First-principles data

formula	space group	system	theory	remark	result	lab value
Mg3ZnO4	R-3m	-0.5% uniaxial strain along [0001]	HSE06	-	calculated smallest direct gap 5.265 eV	-
ordered Sn0.5Ge0.5Se0.5Te0.5	P21/m	+2% axial strain along [010] at fixed cross-section	AK13	-	calculated smallest direct gap 0.986 eV	-
AuCuIn2O4	P-6m2	pressurized to 4 GPa	PBEsol+D3(BJ)	doubtful: the gap is so narrow that the bands may be crossed or inverted	calculated smallest direct gap 0.695 eV	-
BeZn3Se2Te2	Pmm2	-	HSE06	-	calculated smallest direct gap 2.345 eV	-
Cd3ZnS2Te2	Pmm2	-	SOGGA11-X	-	calculated smallest direct gap 3.127 eV	-
B2NAs	P-4m2	uniaxially strained by +1.6% along [001]	HSE06	-	calculated smallest direct gap 0.704 eV; energy relative to the unstrained cell 3.150 meV/atom; uniaxial stress, positive in tension 6.917 GPa	-
HfZr2C3	P3m1	under biaxial strain of +0.8% in the (0001) plane	HSE06	-	calculated smallest direct gap 0.896 eV; energy relative to the unstrained cell 1.608 meV/atom; mean in-plane stress, positive in tension 1.971 GPa	-
rock salt cadmium sulphide	Fm-3m	-	PBE0	-	calculated smallest direct gap 3.211 eV	CdS (P63mc): band gap = 2.58 eV (at 1.3 K)